YGaN₂ in R-3m
functional: PBEsol
density: 6.564 g/cm³
mean distance to the nearest neighbour: 2.249 Å
lattice constant a: 3.277 Å
lattice constant c: 15.23 Å
mean distance from the Ga site to its 6 nearest neighbours: 2.218 Å

Ca₂ZrPbO₆ in P4/mmm
functional: PBEsol
density: 5.538 g/cm³
mean distance to the nearest neighbour: 2.227 Å
lattice constant a: 4.152 Å
lattice constant c: 8.253 Å
mean distance from the Ca site to its 12 nearest neighbours: 2.930 Å

In₂GeO₂ in C2/c
functional: PBEsol
density: 5.888 g/cm³
mean distance to the nearest neighbour: 2.110 Å
lattice constant a: 8.383 Å
lattice constant b: 9.995 Å
lattice constant c: 5.401 Å
β of the conventional cell: 123.6 °

ordered IrGe₀.₂₅Si₀.₇₅ in Pm
functional: PBE
density: 12.97 g/cm³
mean distance to the nearest neighbour: 2.441 Å
lattice constant a: 5.585 Å
lattice constant b: 3.361 Å
lattice constant c: 6.315 Å
β of the conventional cell: 90.09 °

Cs2PdCl4 in P4/mmm
functional: PBE
density: 3.115 g/cm³
mean distance to the nearest neighbour: 2.698 Å
lattice constant a: 7.599 Å
lattice constant c: 4.746 Å
mean distance from the Cs site to its 8 nearest neighbours: 3.602 Å
lab value: density 3.39 g/cm³ (tetragonal), a = 7.416, c = 4.679 Å (diffraction)

NbAg in P4/mmm
functional: r2SCAN
density: 9.636 g/cm³
mean distance to the nearest neighbour: 2.775 Å
lattice constant a: 2.775 Å
lattice constant c: 4.494 Å
mean distance from the Ag site to its 14 nearest neighbours: 3.058 Å

Te in Pm-3m, (110) plane strained biaxially by -0.75%
functional: PBEsol
density: 6.821 g/cm³
mean distance to the nearest neighbour: 3.128 Å
shortest distance from Te to its first shell of neighbours: 3.128 Å
longest distance from Te to its first shell of neighbours: 3.152 Å
strain normal to the (110) plane: 0.770 %
lab value: unstrained Te (hexagonal-rhombohedral, P3121): density 6.25 g/cm³

LuNi₂P₂C in I4/mmm
functional: PBE
density: 7.643 g/cm³
mean distance to the nearest neighbour: 2.032 Å
lattice constant a: 3.661 Å
lattice constant c: 11.88 Å
mean distance from the P site to its first shell of neighbours: 1.727 Å